Computed values

Crystal  Symmetry  Case  Theory  Remark  Computed energy gap [eV]  experiment
antiperovskite Ni3CuN  -  -  DFT-HSE06  -  0.00  band gap = 0 eV (perovskite, a metal, no gap)
BaLaNO  R3m, No. 160  -  DD-RSH-CAM  -  2.44  -
Ga2AlPAs2  Cm, No. 8  -  r2SCANh  -  2.24  -
MgBeHg2Te4  I-42m, No. 121  -  DFT-PBEsol  -  0.65  -
KMg4Sb3  R-3m  +1% biaxial strain in the (0001) plane  DFT-PBEsol  -  0.59  -
WSnO4  Pnna  +1.5% biaxial strain in the (100) plane  DFT-HSE06  doubtful: two programs disagree under PBEsol  2.49  unstrained WSnO4 (α (orthorhombic), Pnna): band gap = 1.7 eV (indirect, approximate)
Hf3S4Te2  C2/m  -2% biaxial strain in the (100) plane  rVV10  -  0.00  -
MgTe  R3m  +0.5% biaxial strain in the (0001) plane  r2SCAN0  doubtful: the k-mesh, or the interpolation on it, may be too coarse  4.19  unstrained MgTe (phase not stated): band gap = 3.5 eV (approximate)
ZrGeO4  Cmmm  -2.25% uniaxial strain along [100], other dimensions held  DFT-HSE06  -  3.25  -
GaAl2N3  Immm, No. 71  uniaxial strain ∥ [010]: -2.4%  LDA (VWN)  -  2.63  GaAl2N3 (alloy, P63mc): band gap = 4.87 eV (film, optical transmittance and reflectance)
BeZn2CdTe4  P-42m, No. 111  -  PBEsol+U  -  1.38  -
Pd2AgAs  Fm-3m, No. 225  -  HISS  -  0.00  -